First-principles data

## PdNi (Pmmn)
GGA-PBE results
DOS within ~0.2 eV of EF: 1.536 states/eV per atom
⟨vF⟩: 2.351 10⁵ m/s
spin polarization P close to the Fermi level: -79.96 %
largest local magnetic moment (spin contribution): 0.842 μB

## rock-salt TiN (Fm-3m), +2% biaxial strain in the (001) plane
SCAN results
DOS within ~0.2 eV of EF: 0.434 states/eV per atom
⟨vF⟩: 6.958 10⁵ m/s

## La₃PbN (Pm-3m), at 1 GPa
GGA-PBE results
DOS within ~0.2 eV of EF: 0.679 states/eV per atom

## ordered Ta₀.₅Nb₀.₅C (R-3m)
GGA-PBE results
DOS within ~0.2 eV of EF: 0.344 states/eV per atom
⟨vF⟩: 7.322 10⁵ m/s

## Hf₂ZrCN (R3m)
TPSS results
DOS within ~0.2 eV of EF: 0.722 states/eV per atom

## GaSbBr (P-3m1)
PBE+D3(BJ) results
DOS within ~0.2 eV of EF: 0.400 states/eV per atom

## rutile NbO₂
PBE+U results
DOS within ~0.2 eV of EF: 0.505 states/eV per atom

## TaMoS₂Se₂ (P3m1)
r2SCAN+rVV10 results
DOS within ~0.2 eV of EF: 0.413 states/eV per atom

## NbSb₂ (C2/m)
SCAN results
remark: doubtful
DOS within ~0.2 eV of EF: 0.147 states/eV per atom

## PtCoPd (I4mm)
DFT-LDA results
DOS within ~0.2 eV of EF: 1.023 states/eV per atom
⟨vF⟩: 3.649 10⁵ m/s
spin polarization P close to the Fermi level: -61.99 %
largest local magnetic moment (spin contribution): 2.053 μB

## InTe₃ (R3m)
GGA-PBEsol results
DOS within ~0.2 eV of EF: 0.626 states/eV per atom

## CuCoNi₂Al₄ (Pmmm), -1% uniaxial strain along [010]
GGA-PBE results
DOS within ~0.2 eV of EF: 0.469 states/eV per atom

## InAu₂Sb₃ (Imm2)
GGA-PBE results
DOS within ~0.2 eV of EF: 0.461 states/eV per atom

## La₂Rh₂In (P4/mbm), on the lattice of La2Rh2Cd
rSCAN results
DOS within ~0.2 eV of EF: 0.520 states/eV per atom

## HfReS2Se2 (P-6m2), on the lattice of MoReS2Se2
PBE+D3(BJ) results
DOS within ~0.2 eV of EF: 0.710 states/eV per atom

## IrPtSi2 (P21/m), +1% biaxial strain in the (010) plane
DFT-LDA results
DOS within ~0.2 eV of EF: 0.157 states/eV per atom
E(ε) − E(0): 3.342 meV atom⁻¹
average in-plane normal stress (+ tensile, − compressive): 3.587 GPa

## Mg₆CuSn (Amm2)
PBE+D3(BJ) results
DOS within ~0.2 eV of EF: 0.358 states/eV per atom

## Hf₄NbC₅ (R-3m), on the lattice of Ta4NbC5
PW91 results
DOS within ~0.2 eV of EF: 0.224 states/eV per atom

## Pd₄Co₂Si₃ (Amm2), spins alternating (010) planes
GGA-PBEsol results
DOS within ~0.2 eV of EF: 0.665 states/eV per atom
largest local magnetic moment (spin contribution): 0.000 μB
energy relative to the ferromagnetically initialized state: 6.46 meV per Co atom

## TaW₄Ru₃ (P4/mmm)
r2SCAN meta-GGA results
DOS within ~0.2 eV of EF: 0.863 states/eV per atom

## TiAu (Pm-3m), on the lattice of TiPt
TPSS results
DOS within ~0.2 eV of EF: 1.228 states/eV per atom
⟨vF⟩: 2.993 10⁵ m/s
spin polarization P close to the Fermi level: 21.79 %
largest local magnetic moment (spin contribution): 0.581 μB
measured: unstrained TiAu (orthorhombic Pmma): ordered moment = 0.15 μB (for Ti, neutron diffraction)

## AuPbAlAs₂ (Pmmm)
DFT-LDA results
DOS within ~0.2 eV of EF: 0.344 states/eV per atom

## D022 TaAl₃, at 8 GPa
GGA-PBEsol results
DOS within ~0.2 eV of EF: 0.142 states/eV per atom
ħω_p (directional average): 2.031 eV
in-plane Drude plasma frequency: 2.000 eV
ωp ∥ c: 2.092 eV
bulk resistivity × MFP, directional mean: 52.05 10⁻¹⁶ Ω m²
ρλ perpendicular to the c-axis: 58.35 10⁻¹⁶ Ω m²

## GdScSi₄ (I-4m2), on the lattice of GdYSi4
r2SCAN meta-GGA results
DOS within ~0.2 eV of EF: 0.410 states/eV per atom
spin polarization P close to the Fermi level: -0.08 %
largest local magnetic moment (spin contribution): 6.788 μB